1. gallium aluminum nitride GaAl<sub>2</sub>N<sub>3</sub> (#156), +3% [0001] uniaxial strain: PBEsol mean electron mass 0.24 m_e
2. ordered InGa<sub>0.5</sub>Al<sub>0.5</sub>S<sub>3</sub> (#8): PBE+D3(BJ) calculated smallest direct gap 1.677 eV
3. Ti6VSiC4 (P-6m2), +3% biaxial strain in the (10-10) plane: WC (remark: doubtful: the run may have ended in a false, metastable or unconverged electronic or spin state) density of states within about 0.4 eV of the Fermi level 0.551 states/eV per atom, largest spin moment on one atom 0.000 μB
4. scandium lutetium oxide ScLuO<sub>3</sub> (#146): RPBE (remark: doubtful: it includes the strain energy of another functional's geometry) energy relative to the R32 order -10.33 meV/atom
5. barium nickel sulfide BaNiS<sub>2</sub> (#129), -1% [110] uniaxial strain: PBEsol volume 20.5 Å³/atom; vs measured: unstrained BaNiS2 (P4/nmm): volume 21.82 Å³/atom (diffraction)
6. LuNbO<sub>8</sub>Si<sub>2</sub> (#119): HSE06@PBE calculated smallest direct gap 5.165 eV
7. cubic O<sub>3</sub>PbTi: r2SCAN (remark: doubtful: it includes the strain energy of another functional's geometry) energy of formation -2.58 eV/atom; vs measured: O3PbTi (P4mm): formation enthalpy -1194 kJ/mol (298 K, Kubaschewski's thermochemical tables)
8. yttrium aluminum nitride YAl<sub>3</sub>N<sub>4</sub> (#65): MACE-MPA-0+D3(BJ) (machine-learned potential) volume 9.9 Å³/atom
9. Li2MnO2 (P-3m1), +1.5% uniaxial strain along [0001]: PBEsol calculated band gap 0.98 eV
10. cobalt ruthenium silicide CoRu<sub>3</sub>Si<sub>8</sub> (#221): SevenNet-l3i5 (machine-learned potential) elastic constant C11 136.2 GPa, elastic constant C12 151.3 GPa, elastic constant C44 12.43 GPa
11. F<sub>12</sub>Na<sub>4</sub>SiV (#166): MACE-MPA-0 (machine-learned potential) (remark: without LO-TO splitting) top optical phonon 748 cm-1
12. tungsten titanium molybdenum sulfide WTiMoS<sub>6</sub>, atomically thin sheet, uniaxial strain of +0.5% in the sheet plane, transverse to the shortest primitive vector: PBE lattice constant a 3.222 Å, lattice constant b 16.95 Å, mean distance to the nearest neighbour 2.408 Å, height between the outermost atoms 3.193 Å, shortest distance from S to its first shell of neighbours 2.389 Å, longest distance from S to its first shell of neighbours 2.512 Å